Crystal & Symmetry & Case & Theory & Remark & Result & measured \\
\hline
CdMnSe2 & P3m1 & in the unit cell of CdZnSe2 & rSCAN & - & largest on-site spin moment 4.398 Bohr magnetons & - \\
CsSnClI2 & Pmmm & - & SevenNet-0 (machine-learned potential) & - & cell volume per atom 44 Å³/atom & - \\
D022 TaAl3 & - & in the unit cell of MoAl3 & RPBE & - & DOS within ~0.2 eV of EF 0.149 states/eV per atom & - \\
Se & P3_121 & biaxially strained by +3% in the (0001) plane & PBE+D3(BJ) & - & calculated direct band gap 0.811 eV & unstrained Se (P3221): smallest direct gap = 1.95 eV (at an unstated temperature) \\
ordered Ge0.5Si2.5N4 & Pm & biaxially strained by +1.5% in the (001) plane & HSE06@PBE & - & calculated electronic band gap 5.3 eV & - \\
ordered Cd0.5Zn0.5F2 & I4_1/amd & - & SevenNet-0 (machine-learned potential) & without LO-TO splitting & highest-frequency Γ mode without LO–TO splitting 405 cm⁻¹ & - \\
Fe2Co3Ni3 & P-4m2 & - & PBEsol & - & magnetization M 1.5 μ_B/atom & - \\
alpha-Ga2O3 & R-3c & uniaxial [1-100] strain of -1.5% & PBEsol & - & CBM effective mass 0.23 m_0 & Ga2O3 (alpha (corundum, rhombohedral), R-3c): electron mass = 0.316 m_e (film, along c, infrared ellipsometry) \\
rock-salt YSb & - & - & PBE & - & unit-cell edge length a 6.205 Å; density 5.858 g cm⁻³; average distance from each atom to its closest neighbor 3.102 Å & a = 6.165 Å (single crystal, 293 K, single-crystal X-ray diffraction), density = 5.97 g/cm³ (cubic) \\
ZnGeN2 & P3m1 & +2.4% [11-20] uniaxial strain, lateral dimensions fixed & PET-OMAD-S (machine-learned potential) & without LO-TO splitting & highest-frequency Γ mode without LO–TO splitting 743 cm⁻¹ & unstrained ZnGeN2 (Pna21): highest zone-centre phonon = 785.9 cm⁻¹ (single crystal, polarized micro-Raman) \\
HgTe & F-43m & - & PET-MAD-S 1.6+D3(BJ) (machine-learned potential) & - & longitudinal wave velocity of the polycrystalline aggregate 2.582 km s⁻¹; polycrystalline transverse sound velocity 1.045 km s⁻¹; Debye characteristic temperature from elastic data 107.8 K & longitudinal speed of sound = 2.76 km/s (298 K), Debye temperature = 144 K (sphalerite, 0 K) \\
cubic BAs & F-43m & - & LAK & - & bulk modulus 136 GPa & bulk modulus = 142 GPa (cubic, single crystal) \\
ZnMn2O4 & I4_1/amd & uniaxial [001] strain of +1.2% & PBEsol & not the ground state & mean lateral strain ε_lat -0.331 % & - \\
GdAg3Si2 & P6/mmm & - & PBEsol & doubtful & DOS within ~0.2 eV of EF 0.529 states/eV per atom; spin polarisation near the Fermi level -32.62 % & - \\
Sb3GaAs4 & P3m1 & - & PBEsol & - & DOS within ~0.2 eV of EF 0.330 states/eV per atom & - \\
Sc2InGaO6 & R3 & - & r2SCAN+D3(BJ) & doubtful & reciprocal of the direction-averaged inverse hole effective mass 2.242 m_0 & - \\
YSc2Ga2N5 & R3m & - & MACE-MPA-0 (machine-learned potential) & - & cell volume per atom 11 Å³/atom & - \\
ScSb3SeTe5 & Pm & - & LDA & - & ΔHf -0.4 eV atom⁻¹ & - \\
IrAl5 & R-3c & - & revPBE & - & cell volume per atom 16 Å³/atom & - \\
CdHgS2 & P3m1 & - & B3PW91 & - & calculated direct band gap 1.366 eV & - \\
Ga2Al3BAs6 & P3m1 & under +2.25% shear between [11-20] and [1-100] & PBE & - & average distance from each atom to its closest neighbor 2.381 Å; shortest Al–X distance (X in the first shell) 2.441 Å; longest center-to-vertex distance in the Al coordination polyhedron 2.503 Å & - \\
ZrN & P63/mmc & +0.5% uniaxial strain along [0001] & r2SCAN & - & cell volume per atom 12 Å³/atom & unstrained ZrN (Fm-3m): volume = 11.99 Å³/atom (diffraction) \\
TaNbMoP3 & Amm2 & - & r2SCAN+rVV10 & - & DOS within ~0.4 eV of EF 0.344 states/eV per atom & - \\
Ta2O5 & Pbam & - & PBEsol & - & reciprocal of the direction-averaged inverse hole effective mass 4.907 m_0 & - \\